formula; symmetry; theory; result; expt.
ThGeO4; P6_222; r²SCAN; magnetic moment 0.0 μB per atom; -
K2Ag2HfTe4; C222; r2SCAN+rVV10; magnetic moment 0.0 μB per atom; -
RbZn4As3; P4/mmm; r²SCAN; "shear modulus 22 GPa; Young's modulus 54 GPa"; -
RhBC3N3(CN); Amm2; r²SCAN; magnetic moment 0.0 μB per atom; -
Na3GdO3; P-31m; r²SCAN; magnetic moment 0.0 μB per atom; -
Ba3Ho2O6; R-3c; a learned potential, harmonic, on a structure that the potential relaxed and DFT didn't; "lowest optical phonon at Γ (negative if imaginary) by a learned potential 72 cm⁻¹; highest phonon at Γ without the LO shift by a learned potential 571 cm⁻¹; lowest phonon among the waves that double the cell (negative if imaginary) by a learned potential 48 cm⁻¹; most imaginary phonon (negative, or 0 if there is none) by a learned potential 0 cm⁻¹; top of the phonon spectrum by a learned potential 581 cm⁻¹; mean phonon frequency by a learned potential 231 cm⁻¹"; -
NiSb2; Pnnm; PBE; formation energy -0.2 eV per atom; formation enthalpy -74.1 kJ/mol (ε)
hexagonal antiperovskite Ba3BiN; -; r2SCAN+rVV10; theoretical band gap 1.1 eV; -
AgMgF5; C2/c; r²SCAN; theoretical least direct gap 1.75 eV; -
Zr2PdZn; Fm-3m; PBE; magnetic moment 0.0 μB per atom; -
Fe2HfAl; Fm-3m; r²SCAN; "largest atomic moment 2.22 μB; magnetisation 0.00 T; size of the spin polarisation at Fermi level 0.0 %; lead of parallel spins over the best other order -63 meV per magnetic atom"; -
Ca2NI; P6_3/mmc; r2SCAN+rVV10; formation energy -1.4 eV per atom; -
K2V(CN2)2N; Cmm2; r²SCAN; formation energy -0.4 eV per atom; -
ScNbO4; Cm; r2SCAN+U; theoretical band gap 2.7 eV; ScNbO4 (monoclinic wolframite-type, P2/c): band gap 4.8 eV (powder, UV-vis diffuse reflectance)
LaGe2; Fd-3m; PBE; volume 23 Å³ per atom; -
NaMnSbO4; Imma; r2SCAN+U; volume 13 Å³ per atom; -